Calculated properties

As measured, NaYSiO4 (Pna21) has a volume of 13.04 Å³/atom (diffraction). When sodium yttrium orthosilicate (NaYSiO4) in No. 62 is calculated with r²SCAN, the mean atomic volume is 13.1 Å³ per atom.

Experimentally, ScPO4 (I41/amd) has a volume of 10.50 Å³/atom (diffraction). We ran r²SCAN on scandium phosphate (ScPO4) in No. 63 and found that its mean atomic volume is 11.8 Å³ per atom.